Task: estimate the rev-vdW-DF2 result for CuNiSeTe [Pmm2].
Answer: crystal density 6.961 g/cm^3, avg. NN distance r$_{NN}$ 2.440 Å, unit-cell edge length a 3.703 Å, lattice constant b 3.754 Å, lattice constant c 5.644 Å and average distance from the Ni site to its 8 nearest neighbors 2.561 Å

Task: estimate the PBE result for TaVC$_{2}$ [P-6m2].
Answer: crystal density 10.45 g/cm^3, avg. NN distance r$_{NN}$ 2.141 Å, unit-cell edge length a 3.041 Å, lattice constant c 5.078 Å and average distance from the V site to its 6 nearest neighbors 2.115 Å

Q: What does PBE give for BaSrHfPbO6 [Pmm2]?
A: The crystal density is 7.721 g/cm^3, the avg. NN distance r$_{NN}$ is 2.240 Å, the unit-cell edge length a is 5.965 Å, the lattice constant b is 5.996 Å, the lattice constant c is 4.249 Å and the average distance from the Pb site to its 5 nearest neighbors is 2.151 Å.

Q: What does PBEsol give for InAuSb$_{2}$ [P3m1]?
A: The crystal density is 7.391 g/cm^3, the avg. NN distance r$_{NN}$ is 2.704 Å, the unit-cell edge length a is 4.503 Å, the lattice constant c is 21.31 Å and the average distance from the Au site to its 4 nearest neighbors is 2.664 Å.

Task: estimate the PBEsol result for CeNi2Si2 [I4/mmm].
Answer: crystal density 6.940 g/cm^3, avg. NN distance r$_{NN}$ 2.456 Å, unit-cell edge length a 3.991 Å, lattice constant c 9.422 Å and average distance from the Si site to its 5 nearest neighbors 2.325 Å
When it is measured, a = 4.026, c = 9.556 Å (diffraction).

Q: What does r²SCAN give for Ta$_{2}$Nb$_{4}$Se$_{15}$ [Cm]?
A: The crystal density is 5.640 g/cm^3, the avg. NN distance r$_{NN}$ is 2.520 Å, the unit-cell edge length a is 16.17 Å, the lattice constant b is 9.020 Å, the lattice constant c is 8.981 Å and the lattice parameter β (conventional cell) is 120.5 degrees.

Q: What does r²SCAN give for YPtGa [P-62m]?
A: The crystal density is 10.02 g/cm^3, the avg. NN distance r$_{NN}$ is 2.771 Å, the unit-cell edge length a is 7.344 Å, the lattice constant c is 3.765 Å and the average distance from the Ga site to its 4 nearest neighbors is 2.718 Å.

Task: estimate the r²SCAN result for In$_{2}$Ga$_{3}$As$_{5}$ [R3m].
Answer: crystal density 5.395 g/cm^3, avg. NN distance r$_{NN}$ 2.499 Å, unit-cell edge length a 4.132 Å, lattice constant c 50.80 Å and average distance from the As site to its 4 nearest neighbors 2.535 Å